Computed values

Pb2HfTiO6 (P4mm) by r2SCAN meta-GGA -> hole mass (harmonic mean over directions) 0.575 m_e
orthorhombic tridymite (O2Si) (C2221) by rigid-ion Morse (force field) -> volume 15.2 Å³ per atom; vs experiment: volume 15.08 Å³/atom (diffraction)
rhombohedral CdSSe4Zn4 (R3m), -0.75% [0001] uniaxial strain by Stillinger-Weber (force field) -> energy relative to the unstrained cell 0.385 meV/atom, uniaxial stress, positive in tension -0.692 GPa
YScAlN3 (Imm2), -3% biaxial strain in the (010) plane, other dimensions held by DFT (PBEsol) -> mean distance to the nearest neighbour 2.091 Å, shortest distance from Sc to its first shell of neighbours 2.093 Å, longest distance from Sc to its first shell of neighbours 2.324 Å